Computed values

When RbMgBr₃ [P6₃/mmc, no. 194] is calculated with hybrid DFT (HSE06), the theoretical energy gap is 5.23 eV.

When NaN3 [Immm] is calculated with hybrid DFT (HSE06), the electronic dielectric constant is 2.22, the lowest Γ-point optical vibrational wavenumber is 52 cm^-1 and the max. Gamma-point phonon frequency (incl. LO/TO splitting) is 2292 cm^-1. Experiment gives NaN3 (R-3m) an electronic permittivity of 2.2.

We ran DFT (r2SCAN) on double perovskite BaSmCo₂O₆ and found that its formation energy is -2.19 eV atom⁻¹.

We ran DFT (PBEsol) on Ti₂TaRe [I4/mmm, no. 139] and found that its logarithmic average phonon frequency ω_log is 19.1 meV, its London magnetic penetration depth of the defect-free crystal is 51 nm, its superconducting coherence length in the clean limit is 37 nm, its superconducting gap variation over the Fermi surface is 32 % and its λ⟨ω²⟩ is 359 meV².

We ran optB86b-vdW on NbS₂ICl [P1̄, no. 2] and found that its theoretical density is 4.24 g/cm^3 and its signed distance to the hull of all other phases (positive above) is 5 meV/atom.

When beryllium azide [P4̄m2, no. 115] is calculated with r2SCAN+rVV10, the theoretical energy gap is 3.48 eV.

When ZrSn2O6 [Cmmm] is calculated with DFT (r2SCAN), the theoretical density is 6.33 g/cm^3, the signed distance to the hull of all other phases (positive above) is 27 meV/atom and the cohesive energy Ec is 5.72 eV atom⁻¹.

When CuAsTe [P2₁/m, no. 11] is calculated with r2SCAN, from the optical spectrum, the intraband plasma energy ħω_p is 4.45 eV.

When TbOCl [R-3m] (temperature: 300, mass of: Cl, mass: 79.9) is calculated with Boltzmann equation in r2SCAN+rVV10, with Cl's mass set to 79.9, the r2SCAN Boltzmann-transport lattice thermal conductivity κ_lat at 300 K, averaged over x, y and z, with the mass of one element artificially changed is 11.72 W/(m·K), the lattice thermal conductivity along the most conductive direction at 300 K (BTE, r2SCAN, atomic mass of one element changed) is 16.76 W/(m·K), the lowest directional κL at 300 K (r2SCAN, phonon BTE, mass of one element altered) is 1.63 W/(m·K), the ratio of maximum to minimum directional lattice thermal conductivity at 300 K from the Boltzmann transport equation with r2SCAN and an altered atomic mass for one element is 10.28, the mean phonon thermal conductivity of the isotopically pure crystal at 300 K from the Boltzmann transport equation in r2SCAN, with the mass of one element altered is 12.33 W/(m·K) and the mean phonon Γ/ω at 300 K (r2SCAN BTE, atomic mass of one species altered) is 0.9 %.

We ran DFT (r2SCAN) on Ru₃Rh₄P₄ [P6̄m2, no. 187] and found that its theoretical density is 9.44 g/cm^3, its signed distance to the hull of all other phases (positive above) is 197 meV/atom, its cohesive energy Ec is 5.44 eV atom⁻¹ and its DOS at EF is 0.57 per eV per atom.

When K₂Be₂TeS₄ [C2/m, no. 12] is calculated with DFT (r2SCAN), the magnetization M is 0.00 μB/atom.

We ran hybrid DFT (HSE06) on SrCuScSe₃ [Cmcm, no. 63] and found that its formation energy is -1.67 eV atom⁻¹.

When ZnPd₂AuO₆ [Cmmm, no. 65] is calculated with PBEsol, quasi-harmonic to first order, the linear thermal expansivity α averaged from 300 K to 1000 K using the PBEsol functional is 8.5 ppm/K, the mean linear thermal expansivity at 300 K calculated with the PBEsol functional is 7.1 ppm/K and the Grüneisen γ (PBEsol, 300 K) is 1.39.

When Cs3NbF8 [I-42m] is calculated with DFT (r2SCAN), the formation energy is -3.29 eV atom⁻¹.

We ran DFT (PBE) on LaRh₃Ga₂ [P6/mmm, no. 191] and found that its ωp,min over all directions is 3.30 eV, its max. eigenvalue of the ωp tensor is 7.43 eV, its rms electron velocity at the Fermi level is 5.33 10⁵ m/s, its product of bulk resistivity and electron mean free path is 11.6 10⁻¹⁶ Ω m², its ρλ along the best axis is 5.8 10⁻¹⁶ Ω m² and its worst-axis ρλ product is 23.2 10⁻¹⁶ Ω m².

We ran r2SCAN+rVV10 on Sr₂NbO₄ [P4/mmm, no. 123] (wavelength: 633, thickness: 10) and found that its reflectance difference between polarizations at 633 nm is 69 points.

We ran hybrid DFT (HSE06) on Al₂SnO(BO₃)₂ [R3̄, no. 148] and found that its theoretical smallest valence-to-conduction band separation at the same k-point is 5.08 eV.

We ran DFT (PBEsol) on Ba₂AlSi₃ [P6̄m2, no. 187] and found that its logarithmic average phonon frequency ω_log is 12.7 meV, its London magnetic penetration depth of the defect-free crystal is 69 nm, its superconducting coherence length in the clean limit is 58 nm, its superconducting gap variation over the Fermi surface is 75 % and its λ⟨ω²⟩ is 280 meV².

We ran r2SCAN+rVV10 on Rb₃In₈ [I4/mmm, no. 139] and found that its max. eigenvalue of the ωp tensor is 4.54 eV and its plasma frequency spread Δωp (max − min) is 2.66 eV.

When lithium tungstate [Pnma, no. 62] is calculated with hybrid DFT (HSE06), the theoretical smallest valence-to-conduction band separation at the same k-point is 6.61 eV.

When β-gallium selenide (start: r²SCAN) is calculated with G0W0 from r2SCAN, the minimum over k of Ec(k) − Ev(k) in r2SCAN-based G0W0 is 2.16 eV and the difference between the direct and fundamental band gaps (G0W0 from r2SCAN) is 0.00 eV. As measured, it has a smallest direct gap of 1.97 eV (powder, diffuse reflectance).

When RbIrSeS [P3m1, no. 156] (temperature: 300) is calculated with Boltzmann equation in PBEsol, the average phonon thermal conductivity at 300 K from Boltzmann transport with the PBEsol functional is 9.98 W/(m·K).

We ran DFT (r2SCAN) on silver tricyanomethanide [Cmcm, no. 63] and found that its atomic volume is 21.2 Å³ per atom.

When HfGeTe3 [P21/m] is calculated with r2SCAN+rVV10, the formation energy is -0.59 eV atom⁻¹.

We ran r2SCAN+rVV10 on ZrOF₂·3H₂O [Cmcm, no. 63] and found that its magnetization M is 0.00 μB/atom.

We ran Boltzmann equation in PET-MAD (on a structure that the potential relaxed and DFT didn't) on ScGaF₆ [R3̄, no. 148] (temperature: 300) and found that its phonon mean-free-path at a normalised accumulated thermal conductivity of 0.5 at 300 K (Peierls–Boltzmann equation, ML interatomic potential) is 8.7 nm.

When RbPN2 [Cmce] is calculated with DFT (r2SCAN), the magnetization M is 0.00 μB/atom.

We ran DFT (r2SCAN) on Ca2TiO4 [P21/c] and found that its magnetization M is 0.00 μB/atom.

When GaHF2 [I4mm] is calculated with the Bethe-Salpeter equation (on r2SCAN's bands), the BSE binding energy of the lowest singlet exciton is 1.200 eV, the energy of the first bright exciton relative to the lowest singlet exciton is 0.000 meV, the total oscillator strength of the lowest bright exciton is 1.97 per nm³, the f_osc (first bright exciton, optimal polarization) is 5.9 per nm³ and the E(S1) − E(T1) is 861.3 meV.

When double perovskite Pb₂MgTeO₆ [Fm3̄m, no. 225] is calculated with r2SCAN, of the electrons alone, at long wavelengths, the refractive index is 2.260 and the optical anisotropy Δn is 0.000.

When molybdenum trioxide [Cm, no. 8] is calculated with hybrid DFT (HSE06), the theoretical energy gap is 2.87 eV. Measurements on MoO3 (orthorhombic layered, Pnma) find a band gap of 3.0 eV.

We ran r2SCAN+rVV10 on Rb₂ScAlAs₄ [P4₂/m, no. 84] and found that its formation energy is -0.66 eV atom⁻¹.